Computed values

Formula; Symmetry; System; Method; Remark; Result; experimental value
KTlI2; R3m; +4.5% uniaxial strain along [11-20], other dimensions held; r2SCAN+SOC; -; calculated E_gap 2.94 eV; -
TiAs2O6F2; P-3m1; -; r2SCAN+D3(BJ); -; lowest zone-centre optic mode frequency (negative when imaginary) -85.95 1/cm; -
yttrium diselenide; P4/nmm; -; DFT (r2SCAN); -; "lattice parameter along the a axis 4.070 Å; unit cell dimension c 8.304 Å; density 5.960 g/cm3; mean nearest-neighbour (NN) spacing 2.936 Å; mean bond length at the Se site for 5-fold coordination 2.947 Å"; a = 4.014, c = 8.267 Å (single crystal, single-crystal X-ray diffraction)
RbKAu2C4; I4/mmm; -; PET-OMat-S+D3(BJ) (machine-learned potential); -; mean atomic volume 24.9 Å3/atom; -
Cu3Ag3Al2; P-62m; -; BEEF-vdW; -; near-Fermi-level density of states (DOS, window half-width ≈ 0.2 eV) 0.229 states/eV per atom; -
NiCu2In4; R-3m; -; hybrid DFT (HSE06); -; near-Fermi-level density of states (DOS, window half-width ≈ 0.2 eV) 0.362 states/eV per atom; -
CaBr2Cl2; P-1; -; DFT-PBEsol; doubtful; electron band mass 0.93 m_0; -
Zn2HfO4; Fd-3m; -; DFT (r2SCAN); doubtful; directionally averaged hole effective mass (harmonic mean) 1.683 m_0; -
LaLuScAu3; I4/mmm; -; N12; -; near-Fermi-level density of states (DOS, window half-width ≈ 0.4 eV) 0.894 states/eV per atom; -
Sr3In; P4/mmm; -; PET-OMAD-S (machine-learned potential); -; mean atomic volume 42.2 Å3/atom; -
Hf2GaO; P63/mmc; -; LAK; -; E_form -1.38 eV atom⁻¹; -
SrMg2Si2O7; Imm2; -; DFT-PBEsol; -; θD from the mean sound velocity 632.3 K; -
CsCdTlCl6; P312; +1.5% biaxial strain in the (0001) plane; DFT (r2SCAN); -; "lattice parameter along the a axis 6.907 Å; unit cell dimension c 7.682 Å; density 3.466 g/cm3; mean nearest-neighbour (NN) spacing 2.722 Å; shortest Cs–neighbor distance in the first coordination shell 3.502 Å; d_max from Cs to its first coordination shell 3.502 Å"; -
TiTaMo4; Cmmm; -; EAM (force field); -; "shear modulus (VRH average) 98.81 GPa; Young's modulus (Voigt–Reuss–Hill average) 258.0 GPa; Poisson's ratio νH in the Hill approximation 0.306; vL (polycrystal) 5.804 km/s; isotropic aggregate VS 3.070 km/s; θD from the mean sound velocity 404.0 K"; -
B1 zirconium mononitride; -; +6.75% shear strain between [001] and [110]; hybrid DFT (HSE06); -; "near-Fermi-level density of states (DOS, window half-width ≈ 0.2 eV) 0.263 states/eV per atom; average Fermi velocity 12.13 10⁵ m/s; τ 9.247 GPa"; -
inverse Heusler Co2NiGa; -; -; HSEsol; -; lowest zone-centre optic mode frequency (negative when imaginary) 131.9 1/cm; -
Nb3CoAl3Ga2; P-62m; on the lattice of Nb3CoAl3Si2; DFT (LDA); -; total magnetic moment per atom 0.00 μB per atom; -
Sr4AsBiO; I4mm; on the lattice of Sr4PBiO; DD-r2SCANH; -; calculated E_gap 2.08 eV; -
AlB2-type MgB2; P6/mmm; +3% shear strain between [1-100] and [11-20]; WC; -; "near-Fermi-level density of states (DOS, window half-width ≈ 0.2 eV) 0.235 states/eV per atom; average Fermi velocity 8.366 10⁵ m/s; elastic strain energy 4.874 meV atom⁻¹; τ 5.298 GPa"; -
sodium metaborate; Cmc21; +1.5% uniaxial strain along [010]; DFT (r2SCAN); -; "elastic strain energy 0.540 meV atom⁻¹; tension-positive uniaxial stress 0.946 GPa"; -
Ca3Se2Te; P-3m1; -; N12; -; θD from the mean sound velocity 295.9 K; -
Zr2ZnIn; Pmmm; -; HISS; -; "near-Fermi-level density of states (DOS, window half-width ≈ 0.2 eV) 0.547 states/eV per atom; average Fermi velocity 4.349 10⁵ m/s; shear modulus (VRH average) 48.25 GPa; Young's modulus (Voigt–Reuss–Hill average) 125.6 GPa; Poisson's ratio νH in the Hill approximation 0.301; vL (polycrystal) 4.768 km/s"; -
ScYPt2; P4/mmm; -; DFT-PBEsol; -; θD from the mean sound velocity 237.6 K; -
CdZn2Se3; Cc; -; hybrid DFT (HSE06); -; E_form -0.83 eV atom⁻¹; -